Simulation summary

BN₆Sc₃Y₂ (P3m1) | DFT (PBEsol) | average volume per atom 11.2 A^3/atom
B₄N₃P (Imm2) | PBE+D4 | average volume per atom 10.4 A^3/atom
FeMoP (Pnma) | DFT (PBE) | average volume per atom 12.1 A^3/atom
ErO₄Ta (I4̄m2) | DFT (PBEsol) | average volume per atom 14.5 A^3/atom [experiment: ErO4Ta (P2/c): volume = 12.17 Å³/atom (diffraction)]
NASICON-type O₁₂P₃RbSn₂, +1.6% uniaxial strain parallel to [0001] | DFT (PBEsol) | average volume per atom 13.6 A^3/atom [experiment: unstrained O12P3RbSn2 (R-3): volume = 13.39 Å³/atom (293 K, diffraction)]
ordered Ta₀.₅Nb₀.₅Al₃ (Cmmm) | WC | average volume per atom 15.7 A^3/atom
ordered Mg₀.₂Cd₀.₈Se₀.₆Te₀.₄ (R3m) | PW91 | average volume per atom 31.8 A^3/atom
wurtzite GaN, (112̄0)-plane biaxial strain: +2.4% | DFT (PBEsol) | average volume per atom 11.8 A^3/atom [experiment: unstrained GaN (P63mc): volume = 11.52 Å³/atom (diffraction)]
ZrCl4 (P2/c) | DFT-LDA | average volume per atom 24.8 A^3/atom [experiment: volume = 27.82 Å³/atom (diffraction)]
Ba₃HfO₉Sn₂ (P4/mmm), (001)-plane biaxial strain: -3% | DFT (r2SCAN) | average volume per atom 13.7 A^3/atom
Mn₂MoRu₄Zr (R3̄m) | PET-OMat-S (machine-learned potential) | average volume per atom 15.0 A^3/atom
alpha-Sn (Fd3̄m), pressure: 4 GPa | GFN1-xTB (tight binding) | average volume per atom 32.4 A^3/atom [experiment: Sn (Fd-3m) at ambient pressure: volume = 34.19 Å³/atom (diffraction)]
CuMnN₂Rb (P4̄m2), pressure: 6 GPa | DFT (PBE) | average volume per atom 15.4 A^3/atom
2H-S₂Sn | DFT-LDA | average volume per atom 21.6 A^3/atom
BaBeS₂ (P3m1) | PET-OMat-S+D3(BJ) (machine-learned potential) | average volume per atom 24.9 A^3/atom
B1 NZr | r2SCAN+rVV10 | average volume per atom 12.0 A^3/atom [experiment: volume = 11.99 Å³/atom (diffraction)]